When MnGaGe (P4/nmm) is calculated with r²SCAN, the magnetization M is 0.0 μB per atom. In experiments on MnGaGe (P4/nmm), the saturation moment per atom is 0.5533 μB (4.2 K, saturation magnetization).
We ran r²SCAN on Ba$_2$NiP (Cmcm, #63) and found that its magnetization M is 0.0 μB per atom.
We ran r²SCAN+rVV10 on Cs2IBr (Pmma) and found that its magnetization M is 0.0 μB per atom.
We ran PBE on SrNb$_2$CN$_2$ (P$\bar{3}$m1, #164) and found that its magnetization M is 0.0 μB per atom.